First-principles data

With MS-PBEl, we obtain for SrAg₂S₂ (space group I4₁/amd) (remark: doubtful: it includes the strain energy of another functional's geometry) a ΔHf of -0.9 eV per atom.
With HSE06, we obtain for La₃P₂Te (space group Immm) a mean atomic volume of 29 Å³/atom.
With PBEsol, we obtain for Pt₂Cu₃Ag₃ (space group Fmmm) a computed Eg of 0.0 eV.
With r2SCAN+D3(BJ)-ATM, we obtain for CdAlNO (space group Pmc21) (on the lattice of ZnAlNO) a frequency of the lowest Γ-point optical mode (negative values denote imaginary frequencies) of 73.37 cm^-1, a mean electronic dielectric constant ε∞ of 4.463 and a polarization-averaged long-wavelength refractive index of 2.113.
With r2SCAN+D3(BJ), we obtain for Ta₆Te₃S (space group Amm2) (-3% strain along [010], no Poisson relaxation) a frequency of the lowest Γ-point optical mode (negative values denote imaginary frequencies) of 31.11 cm^-1.
With vdW-DF3-opt2, we obtain for SrCaBr2 (space group R-3m) a frequency of the lowest Γ-point optical mode (negative values denote imaginary frequencies) of 32.70 cm^-1.
With PBEsol, we obtain for RbTlS₅ (space group Cm) a ΔHf of -0.4 eV per atom.
In the lab, unstrained InSe (P-6m2) shows a band gap of 1.31 eV (4 K, near-band-edge photoluminescence peak). With LDA, we obtain for epsilon-InSe (ε_[0001] = +1.6%, uniaxial) a computed Eg of 0.3 eV.
With PBEsol, we obtain for orthorhombic V₂O₅ (space group Pmmn) (ε_[010] = +1.5%, uniaxial) a strain energy of 0.942 meV/atom and a stress along the uniaxial loading direction (positive for tension) of 1.619 GPa.
With vdW-DF2, we obtain for Ga₂PAs (space group P3m1) (-1% (0001) biaxial strain) a strain energy of 2.199 meV/atom and a mean in-plane stress σ∥ (positive = tensile) of -1.454 GPa.
With PBEsol, we obtain for La₂W₄SiGe₃C₂ (space group I4mm) (ε_[110] = +1.6%, uniaxial) a mean atomic volume of 17 Å³/atom.
With WC, we obtain for CaAu₂AgZn₂ (space group P-3m1) a DOS within ~0.2 eV of EF of 0.325 states/eV per atom.
With r2SCAN+SOC, we obtain for SnAuAgIn (space group P4₂/mmc) a mean atomic volume of 21 Å³/atom.
With HSE06, we obtain for Zn₇S₂Se₂Te₃ (space group R3m) a computed direct gap Eg,dir of 1.350 eV.
Calculations on BaNiGa2 (space group R-3m) (on the lattice of BaIrGa2) with HSE12s yield a DOS within ~0.2 eV of EF of 0.683 states/eV per atom and a Fermi velocity averaged over the Fermi surface of 4.751 10⁵ m/s.
Calculations on Pd₅AuAg₂ (space group P2/m) with OFR2 yield a computed Eg of 0.0 eV.
Calculations on Ti₂ZnAl₃ (space group P6₃/mmc) with PET-OMAD-S (machine-learned potential) yield a frequency of the lowest Γ-point optical mode (negative values denote imaginary frequencies) of 76.90 cm^-1.
With r2SCAN+D4, we obtain for Ba3MgO4 (space group Pm-3m) a harmonic mean of the directional hole effective masses of 0.852 m_0.
With LDA, we obtain for AlSiCN (space group P3m1) a mean atomic volume of 10 Å³/atom.
Calculations on SrGeS₂ (space group Pm) with PBEsol yield a B0 of 49 GPa.
Calculations on Au3GeBi2 (space group I4/mmm) with r2SCAN yield a mean atomic volume of 24 Å³/atom.
With PET-OMAD-S (machine-learned potential), we obtain for GaAl₂PAs₂ (space group Imm2) a ΔHf of -0.4 eV per atom.
Calculations on NaAgYInI₆ (space group R3) with LDA yield a ΔHf of -1.3 eV per atom.
Calculations on Li₉NTe₃ (space group Pm-3m) with PBEsol yield a computed direct gap Eg,dir of 1.832 eV.